Calculated properties

ZrB6 (Pm-3m); GGA-PBE; compression modulus: 179 GPa
Na<sub>2</sub>ZrSe<sub>3</sub> (No. 12); r²SCAN; compression modulus: 39 GPa
BaPt<sub>4</sub>Se<sub>6</sub> (No. 12); r²SCAN; compression modulus: 40 GPa
Bi<sub>25</sub>O<sub>24</sub>Cl<sub>27</sub> (No. 8); r2SCAN+rVV10; compression modulus: 23 GPa
spinel cobalt(II,III) oxide; r2SCAN+U; compression modulus: 220 GPa [lab value: bulk modulus 190.5 GPa (polycrystal, 295 K, resonant ultrasound spectroscopy)]
Mn5NiRhPd (P4/mmm); r²SCAN; compression modulus: 128 GPa
VMnBC (No. 63); r²SCAN; compression modulus: 264 GPa
Ba<sub>5</sub>(O<sub>2</sub>)<sub>4</sub>(OH)<sub>2</sub> (No. 5); r²SCAN; compression modulus: 57 GPa
rock-salt lanthanum monosulfide (No. 225); GGA-PBE; compression modulus: 81 GPa [lab value: bulk modulus 89 GPa]
CdTi(BO<sub>3</sub>)<sub>2</sub> (No. 148); r²SCAN; compression modulus: 155 GPa
Zr6Pb2Se (P-62m); r²SCAN; compression modulus: 114 GPa
Y<sub>7</sub>Rh<sub>5</sub>Te<sub>8</sub> (No. 38); r2SCAN+rVV10; compression modulus: 69 GPa